DFT results

With MS2, we obtain for LaAgO2 (R-3m) (in the unit cell of LuAgO2) a me* of 0.46 m_e. Calculations on cristobalite-type BPO4 (I-4) (biaxial ε∥ = -2%, (001) plane) with PBE yield a unit cell dimension a of 4.351 angstrom, a length of lattice vector c of 6.786 angstrom, a density of 2.735 g/cm^3, a mean nearest-neighbour (NN) spacing of 1.484 angstrom, a shortest O–neighbor distance in the first coordination shell of 1.472 angstrom and a distance from oxygen to the furthest atom in its first coordination sphere of 1.542 angstrom. As measured, BPO4 (tetragonal, I-4) has a density of 2.807 g/cm³ (X-ray density, hydrothermally grown). As measured, unstrained BPO4 (H0_7, I-4) has a = 4.341, c = 6.653 Å. With PBE+D3(BJ), we obtain for Mo3ReS8 (P-6m2) a unit cell dimension a of 3.146 angstrom, a length of lattice vector c of 23.99 angstrom, a density of 5.899 g/cm^3 and a mean nearest-neighbour (NN) spacing of 2.398 angstrom. With PBE+D3(BJ), we obtain for ZrTe2 (P-3m1) a unit cell dimension a of 3.875 angstrom, a length of lattice vector c of 6.540 angstrom, a density of 6.763 g/cm^3 and a mean nearest-neighbour (NN) spacing of 2.887 angstrom. As measured, it has a = 3.946, c = 6.624 Å (single crystal, single-crystal X-ray diffraction) and a density of 6.38 g/cm³.